Computed values

[r2SCAN meta-GGA] Ba4Mg(CN2)4F2 in P21/c, at 300 K: percentage of the inverse lifetime of heat-carrying phonons due to four-phonon collisions = 7, percentage contribution of tunneling to thermal conductivity = 26
[r²SCAN+rVV10] FeHgCl14 in C2: principal component of the electric field gradient at the mercury site = 35.1 ×10²¹ V/m², asymmetry parameter of the electric field gradient at Hg = 0.06, magnitude of the Hg quadrupole coupling constant = 328 MHz, highest-frequency Hg NQR line = 164 MHz
[r2SCAN meta-GGA] AuUSi in P-6m2: principal component of the electric field gradient at the gold site = 25.1 ×10²¹ V/m², asymmetry parameter of the electric field gradient at Au = 0.10, magnitude of the Au quadrupole coupling constant = 332 MHz, highest-frequency Au NQR line = 166 MHz, principal component of the electric field gradient at the silicon site = -0.99 ×10²¹ V/m²
[r²SCAN + SOC] Fe3MnZr2 in R-3m: orbital moment of Zr for c-axis magnetisation = -0.018 μB, orbital moment of Mn for c-axis magnetisation = -0.003 μB, orbital moment of Fe for c-axis magnetisation = 0.044 μB, m_orb(Zr) for M ∥ a = -0.020 μB, m_orb(Mn) for M ∥ a = 0.005 μB, m_orb(Fe) for M ∥ a = 0.042 μB
[r²SCAN + SOC] Fe3Sn2S2 in R-3m: orbital moment of Fe for c-axis magnetisation = 0.064 μB, m_orb(Fe) for M ∥ a = 0.062 μB
[r²SCAN + SOC] ordered In0.25Al0.75Te in P63mc (remark: The undoped crystal's own electrons and holes change the coefficient by 10 μV/K or more up to 10¹⁸ per cm³ at 900 K, and the second set's often at heavier doping and lower temperature too. Those values hang on the gap, and on giving electrons and holes the same relaxation time. r2SCAN usually makes a gap too narrow. HSE06 gives these bands a gap of 1.27 eV): Seebeck coefficient along a at zero doping and T = 600 K = -567 μV/K
[r²SCAN with HSE06 band edges] Ti2La2SiO9 in C2/m, Ti on the La site (Ti_{La}), site 4i at 0.11 0 0.69, in the growth that favours it most (remark: further charges may be stable): E_form at the VBM (q = +1) = -2.35 eV
[rev-vdW-DF2] rock-salt YSb in Fm-3m: bulk modulus = 64 GPa; vs experiment: bulk modulus 58 GPa (synchrotron powder X-ray diffraction under pressure)